Simulation summary

At the HSE06 level, Ca2OsN4 in P21, monoclinic shows a calculated Eg^dir of 2.68 eV, a calculated band gap in the presence of spin-orbit coupling of 2.59 eV and a calculated lowest direct energy gap with spin–orbit effects of 2.68 eV.
According to HSE06, BaLaAlO4 in P212121, orthorhombic has a calculated Eg^dir of 6.07 eV and a calculated band gap in the presence of spin-orbit coupling of 6.06 eV.
According to HSE06, 3R-NbS2 has a calculated Eg^dir of 0.69 eV.
According to HSE06, LaBiOSe2 in P4/nmm, tetragonal has a calculated Eg^dir of 1.02 eV, a calculated band gap in the presence of spin-orbit coupling of 0.44 eV and a calculated lowest direct energy gap with spin–orbit effects of 0.44 eV.
Experimentally, Ag2Se (P212121) has a band gap of 0.07 eV (approximate) and a band gap of 0.08 eV (293 K). According to HSE06, Ag2Se in Pnma, orthorhombic has a calculated Eg^dir of 0.36 eV, a calculated band gap in the presence of spin-orbit coupling of 0.26 eV and a calculated lowest direct energy gap with spin–orbit effects of 0.33 eV.
At the r²SCAN+rVV10 level, guanine (C5H5N5O) shows a calculated Eg^dir of 3.15 eV.
At the r²SCAN+rVV10 level, C38H36 in P-1 shows a calculated Eg^dir of 1.49 eV.
At the HSE06 level, Ba2ScO3F in I4mm, tetragonal shows a calculated Eg^dir of 5.24 eV and a calculated band gap in the presence of spin-orbit coupling of 5.05 eV.
According to r2SCAN, CsPt(HF2)F4 in C2, monoclinic has a calculated Eg^dir of 2.86 eV and a calculated band gap in the presence of spin-orbit coupling of 2.63 eV.
According to HSE06, Y6OsO12 in R-3, rhombohedral has a calculated Eg^dir of 1.51 eV.
In experiments on ZnCoFe4O8 (alloy, Fd-3m), the band gap is 1.31 eV (diffuse reflectance). At the GW (G0W0 from HSE06) level, ZnCoFe4O8 in F-43m, cubic shows a calculated Eg^dir of 3.61 eV, a calculated band gap in the presence of spin-orbit coupling of 2.58 eV, an abs(E_VBM↑ − E_VBM↓) of 1.03 eV, an abs(E_CBM↑ − E_CBM↓) of 1.81 eV, a QP weight at the VBM of 0.75 and a quasiparticle weight at the conduction band minimum of 0.74.
According to r2SCAN, YbCN2 in Pnma has a calculated Eg^dir of 0.67 eV and a calculated band gap in the presence of spin-orbit coupling of 0.26 eV.
At the GW (G0W0 from r²SCAN) level, wollastonite (CaSiO3) in P-1, triclinic shows a calculated Eg^dir of 8.24 eV, a QP weight at the VBM of 0.80 and a quasiparticle weight at the conduction band minimum of 0.87.
At the HSE06 level, Rb3CaNp2O9 in P-3m1 shows a calculated Eg^dir of 2.35 eV.
According to HSE06, RbCeIn2I6 in R3, rhombohedral has a calculated Eg^dir of 3.03 eV.
According to HSE06, BeHCl in Cmc21, orthorhombic has a calculated Eg^dir of 7.04 eV and a calculated band gap in the presence of spin-orbit coupling of 6.81 eV.
At the HSE06 level, Ba(NH3)2Se2 in P-1, triclinic shows a calculated Eg^dir of 2.74 eV and a calculated band gap in the presence of spin-orbit coupling of 2.40 eV.
According to r²SCAN+rVV10, GaSe2 in Pm, monoclinic has a calculated Eg^dir of 0.39 eV.
At the r²SCAN+rVV10 level, InGaSe3 in Cmc21, orthorhombic shows a calculated Eg^dir of 1.54 eV.
At the HSE06 level, Cs2BaPa2O7 in I4/mmm, tetragonal shows a calculated Eg^dir of 4.89 eV, a calculated band gap in the presence of spin-orbit coupling of 4.47 eV and a calculated lowest direct energy gap with spin–orbit effects of 4.47 eV.
According to HSE06, Cs2PdBr2F4 in I4/mmm, tetragonal has a calculated Eg^dir of 1.76 eV, a calculated band gap in the presence of spin-orbit coupling of 1.57 eV and a calculated lowest direct energy gap with spin–orbit effects of 1.64 eV.
At the HSE06 level, CaMgP in I4/mmm, tetragonal shows a calculated Eg^dir of 0.54 eV, a calculated band gap in the presence of spin-orbit coupling of 0.06 eV and a calculated lowest direct energy gap with spin–orbit effects of 0.54 eV.
In the lab, K3Ta2S11 (P21/c) shows a band gap of 2.21 eV (powder, diffuse reflectance). At the r²SCAN+rVV10 level, K3Ta2S11 in C2/c, monoclinic shows a calculated Eg^dir of 1.93 eV and a calculated band gap in the presence of spin-orbit coupling of 1.89 eV.
At the HSE06 level, NpTeI in Pmmn, orthorhombic shows a calculated Eg^dir of 1.88 eV.
At the HSE06 level, AgScSeS in Cm, monoclinic shows a calculated Eg^dir of 2.48 eV and a calculated band gap in the presence of spin-orbit coupling of 1.61 eV.
At the HSE06 level, C6H6KNaO7 in P-1, triclinic shows a calculated Eg^dir of 6.54 eV and a calculated band gap in the presence of spin-orbit coupling of 6.50 eV.
According to HSE06, ZnAlF5 in Immm has a calculated Eg^dir of 8.02 eV and a calculated band gap in the presence of spin-orbit coupling of 7.95 eV.
According to r2SCAN, Cs2ReF6 in Fm-3m, cubic has a calculated Eg^dir of 2.70 eV and a calculated band gap in the presence of spin-orbit coupling of 2.31 eV.
According to r²SCAN+U+rVV10, RbCdFeCl5 in C2/c, monoclinic has a calculated Eg^dir of 3.02 eV.
According to HSE06, KTaWO6 in Ima2, orthorhombic has a calculated Eg^dir of 4.98 eV, a calculated band gap in the presence of spin-orbit coupling of 4.72 eV and a calculated lowest direct energy gap with spin–orbit effects of 4.91 eV.
According to HSE06, La4Si2O7S3 in I41/amd, tetragonal has a calculated Eg^dir of 3.74 eV and a calculated band gap in the presence of spin-orbit coupling of 3.75 eV.
At the r2SCAN level, Na2Cr2SiSe6 in C2/m, monoclinic shows a calculated Eg^dir of 1.66 eV.